Task: estimate the GGA-PBE result for Co2HfPdSi4 [Pm] (-0.75% (010) biaxial strain).
Answer: mean atomic volume 13.9 Å^3/atom

Task: estimate the GGA-PBEsol result for LaAlO3 (lanthanum aluminium oxide) [Imma] (under 2 GPa pressure).
Answer: mean atomic volume 10.7 Å^3/atom
As measured, LaAlO3 (Pm-3m) at ambient pressure has a volume of 11.11 Å³/atom (diffraction).

Task: estimate the GGA-PBEsol result for KLiH2O2 [Pm].
Answer: mean atomic volume 12.5 Å^3/atom

Task: estimate the LDA result for AlN (aluminium nitride) [P63/mmc].
Answer: mean atomic volume 8.3 Å^3/atom
In the lab, AlN (P63mc) shows a volume of 10.43 Å³/atom (diffraction).

Task: estimate the PET-OMAD-S (machine-learned potential) result for Li6SiMoO8 [Pm] (+1.5% biaxial strain in the (001) plane).
Answer: mean atomic volume 10.7 Å^3/atom

Task: estimate the r²SCAN result for HfZr3Au6In6 [I-42m] (-2.4% biaxial strain in the (001) plane).
Answer: mean atomic volume 19.6 Å^3/atom

Q: What does PET-MAD-S 1.6 (machine-learned potential) give for Ag2As2Ba [I4/mmm] (uniaxially strained by +1.5% along [100])?
A: The mean atomic volume is 23.6 Å^3/atom.
When unstrained Ag2As2Ba (I4/mmm) is measured, the volume is 23.02 Å³/atom (295 K, diffraction).

Task: estimate the GGA-PBEsol result for Ta2W2CN [P2/m] (-0.75% uniaxial strain along [100]).
Answer: mean atomic volume 12.8 Å^3/atom